## TiPtSiGe (P2_1, No. 4), SL with (m, n) = (2, 2)
PET-OMAD-S (machine-learned potential) results
bulk modulus: 145 GPa

## GaSbSe3 (Cc)
MACE-MPA-0 (machine-learned potential) results
bulk modulus: 18 GPa

## ErThAu2 (Pmma, No. 51), SL with (m, n) = (1, 1)
PET-OMat-S (machine-learned potential) results
bulk modulus: 89 GPa

## B2 rubidium chloride
DFT-LDA results
bulk modulus: 27 GPa
expt.: bulk modulus = 19.9 GPa (extrapolated to zero pressure, where this structure is unstable, at 300 K, by x-ray diffraction under compression, on a polycrystal)

## Zn2Cd2S2TeSe (P-42_1m, No. 113), SL with (m, n) = (2, 2)
PET-OMAD-S (machine-learned potential) results
bulk modulus: 57 GPa

## WMoSe2S2 (P3m1, No. 156), SL with (m, n) = (4, 4)
GFN1-xTB (tight binding) results
remark: doubtful: it relaxed to a cell whose proportions differ from the given one's by over 8%
bulk modulus: 55 GPa

## Fe2Pt4CuNi (Pmma, No. 51), SL with (m, n) = (2, 2)
MACE-MPA-0 (machine-learned potential) results
bulk modulus: 215 GPa

## AlGaAsSb (Pm, No. 6), SL with (m, n) = (1, 1)
PET-OMat-S (machine-learned potential) results
bulk modulus: 53 GPa

## SnGeSe4 (P-3m1, No. 164), SL with (m, n) = (1, 1)
PBE+D3(BJ) results
bulk modulus: 36 GPa

## Fe2NiPt (Pmmm)
SevenNet-l3i5 (machine-learned potential) results
remark: doubtful: it relaxed to a cell whose proportions differ from the given one's by over 8%
bulk modulus: 169 GPa

## CdHg2Zn3Se3S3 (Cm, No. 8), SL with (m, n) = (1, 1)
MACE-MPA-0 (machine-learned potential) results
bulk modulus: 49 GPa

## BaLaAl2Si2 (P6/mmm, No. 191), SL with (m, n) = (2, 2)
PET-OMAD-S (machine-learned potential) results
bulk modulus: 50 GPa

## In4AlGaN6 (Pm, No. 6), SL with (m, n) = (1, 1)
GFN1-xTB (tight binding) results
bulk modulus: 83 GPa

## CoNiGe4 (P4/mmm)
PET-OMat-S (machine-learned potential) results
bulk modulus: 125 GPa

## HfZr3C2N2 (Cmmm), 1 + 1 superlattice
MACE-MPA-0 (machine-learned potential) results
bulk modulus: 269 GPa

## Al2AsBi (P-4m2, No. 115)
MACE-MPA-0 (machine-learned potential) results
bulk modulus: 51 GPa

## Sc2ZrAs2Se2 (Pmmm, No. 47)
MACE-MPA-0 (machine-learned potential) results
bulk modulus: 76 GPa

## W6ReMo (P2/m, No. 10), SL with (m, n) = (1, 1)
PET-OMAD-S (machine-learned potential) results
bulk modulus: 300 GPa

## HfSSe (P3m1, No. 156)
rev-vdW-DF2 results
bulk modulus: 41 GPa

## CoPdPtNi2 (Pc, No. 7), SL with (m, n) = (2, 2)
PET-OMat-S (machine-learned potential) results
bulk modulus: 196 GPa

## HfZrTi2N4 (Cm, No. 8), SL with (m, n) = (1, 1)
MACE-MPA-0 (machine-learned potential) results
bulk modulus: 248 GPa

## V2TaNbO8 (P-4m2), 1 + 1 superlattice
CHGNet 0.3.0 (machine-learned potential) results
bulk modulus: 133 GPa

## Cd4TeSSe2 (P3m1, No. 156), SL with (m, n) = (1, 1)
PBE+D3(BJ) results
bulk modulus: 47 GPa

## Al2SbAs (P-4m2, No. 115), SL with (m, n) = (2, 2)
DFT-LDA results
bulk modulus: 64 GPa